Calculated properties

At the r²SCAN level, a dilute Pd solute in MnCo2Ga8 (Cmmm) (remark: it replaces Co; with a chemical potential of -0.52 eV for the replaced atom) shows a heat of solution from its element of -0.73 eV.
At the r²SCAN level, the La-vacancy pair (La_Hf–V_O) in monoclinic hafnium oxide (P21/c) shows a lowest energy found relative to the nearest pair (charge +1, 3.57 Å apart) of 0.75 eV, a lowest energy found relative to the nearest pair (charge +1, 3.73 Å apart) of 1.08 eV, a lowest energy found relative to the nearest pair (charge +1, 3.92 Å apart) of 0.88 eV, a lowest energy found relative to the nearest pair (charge +1, 4.28 Å apart) of 1.04 eV, a lowest energy found relative to the nearest pair (charge +1, 4.52 Å apart) of 0.98 eV and a lowest energy found relative to the nearest pair (charge +1, 4.77 Å apart) of 0.89 eV.
According to PBE0, the C-Cu pair (C_O–Cu_i) in alpha-alumina (R-3c) (remark: C_O–Cu_i(+8) may not be converged; C_O(+6) may not be converged; a level of C_O–Cu_i may be missing) has a binding energy (positive if they attract) (C_O(+6) + Cu_i(+2) → C_O–Cu_i(+8)) of -3.06 eV.
According to r²SCAN, the Fe6Ge6Sc (10-10) surface (P6/mmm) (outermost layer 2 Ge, subsurface 4 Fe) has a work function of 4.60 eV.
At the r²SCAN level, the (100) surface of Bi6MgNb3O18 (P1) (ending in O over Bi, from the bulk band edges) shows an ionization potential of 6.28 eV.
According to r²SCAN, the CTi3Zn (110) surface (Pm-3m) (outermost layer 2 Ti, subsurface TiZnC) has a work function of 3.25 eV.
At the r²SCAN level, the AsIrLa (001) surface (I41md) (outermost layer La, subsurface As) shows a work function of 2.44 eV.
According to r2SCAN with HSE06 band edges, Li substituting for Mg in BeMgS2 (I-42d) has a zero phonon line (electron capture at charge 0) of 3.18 eV, a relaxation energy (electron capture at charge 0) of 0.69 eV, a mean phonon energy (electron capture at charge 0) of 46 meV, a lower bound on the Huang Rhys factor (electron capture at charge 0) of 15.1, a classical barrier to nonradiative capture (electron capture at charge 0) of 2.23 eV and an emission peak if radiative (electron capture at charge 0) of 2.49 eV.
According to r2SCAN with HSE06 band edges, a Sr-on-Ca antisite in ordered Sr0.8Ca0.2O (I4/m) (in the growth that favours it most) (remark: Its formation energy is below zero at every Fermi level, so either the crystal takes up this defect in bulk, or a competing phase that would limit it isn't listed) has a formation energy with Fermi level at valence band top (charge 0) of -0.14 eV.
According to HSE06, the ordered Sb2Se0.75S2.25 (001) surface (P-1) (outermost layer Se, subsurface S, 2 Sb, 2 S and 2 S, from the bulk band edges) has an ionization potential of 5.70 eV.
According to r2SCAN with HSE06 band edges, a S vacancy in MgMo3S4 (P-1) (site 2i at 0.4 0.21 0.14, in the growth that favours it most) has a formation energy with Fermi level at valence band top (charge 0) of 1.89 eV, a formation energy with Fermi level at valence band top (charge -1) of 3.36 eV, a formation energy with Fermi level at valence band top (charge -2) of 5.25 eV and a formation energy with Fermi level at valence band top (charge -3) of 7.58 eV.
At the HSE06 level, the random-alloy phase of InxY1−xN (x = 0.75) (P63mc) shows a calculated band gap of 1.50 eV.
At the r2SCAN with HSE06 band edges level, a Mg vacancy in MgO3Sn2 (Pnma) (in the growth that favours it most) shows a formation energy with Fermi level in mid gap of 1.29 eV.
At the r2SCAN on a learned potential's paths level, O migration by the vacancy mechanism in Ba4HfTi3O12 (I4mm) (charge: -2, path: the easiest) shows a migration barrier of 0.61 eV.
At the r2SCAN+rVV10 level, the (2-1-13) surface of Zr2Te3 (R-3) (ending in 2 Te over Zr3Te (out of Zr3Te2) and 2 Te) shows a work function of 4.09 eV.
At the r²SCAN level, the (01-11) surface of Sm2O2Se (P-3m1) (ending in O over Sm, from the bulk band edges) (remark: 4f levels left out) shows an electron affinity of 2.61 eV.
At the r2SCAN+rVV10 level, the 1T-germanium diiodide (10-11) surface (outermost layer I, subsurface Ge, from the bulk band edges) shows an ionization potential of 6.03 eV.
At the r²SCAN level, the AuNi2Sn4 (10-11) surface (R-3m) (outermost layer Sn, subsurface Sn and Ni) shows an outer atoms move out from slab middle (Sn) of -0.22 Å.
According to r2SCAN+rVV10, vanadium pentoxide (P21/c) has a calculated least direct gap of 2.17 eV. When V2O5 (Pmmn) is measured, the smallest direct gap is 2.3 eV (powder, diffuse reflectance).
According to r2SCAN+rVV10, the Ba3GaO (001) surface (Pnma) (outermost layer 2 Ba, subsurface Ba) has a tensile surface stress averaged over directions of 0.8 N/m.
At the r2SCAN with HSE06 band edges level, interstitial S in AgCu2AsS4 (I-42m) shows a transition level above valence band (+1/0) of 0.57 eV and a transition level below conduction band (+1/0) of 0.63 eV.
According to r2SCAN with HSE06 band edges, the Li interstitial in brookite titanium dioxide (Pbca) (remark: further charges may be stable) has a unpaired electrons (charge +1) of 0.00 and a unpaired electrons (charge 0) of 1.
At the CCSD(T) embedded in RPA+ level, P diffusing interstitially in zinc blende ZnS (charge state -1) (remark: this method missed its lab check) shows a migration barrier (in all three dimensions) of 0.85 eV.
At the r2SCAN with HSE06 band edges level, Sn substituting for Bi in BiLuO3 (Pnma) (in the growth that favours it most) shows a formation energy with Fermi level in mid gap of 1.44 eV.